DFT results

alpha-Sn; PET-OMAD-S (machine-learned potential); average volume per atom: 34.8 Å³/atom; vs experiment: volume 34.19 Å³/atom (diffraction)
Ni₃Fe₂Mn (space group Pmmm, no. 47), +1.5% biaxial strain in the (100) plane; MEAM (force field); average volume per atom: 11.8 Å³/atom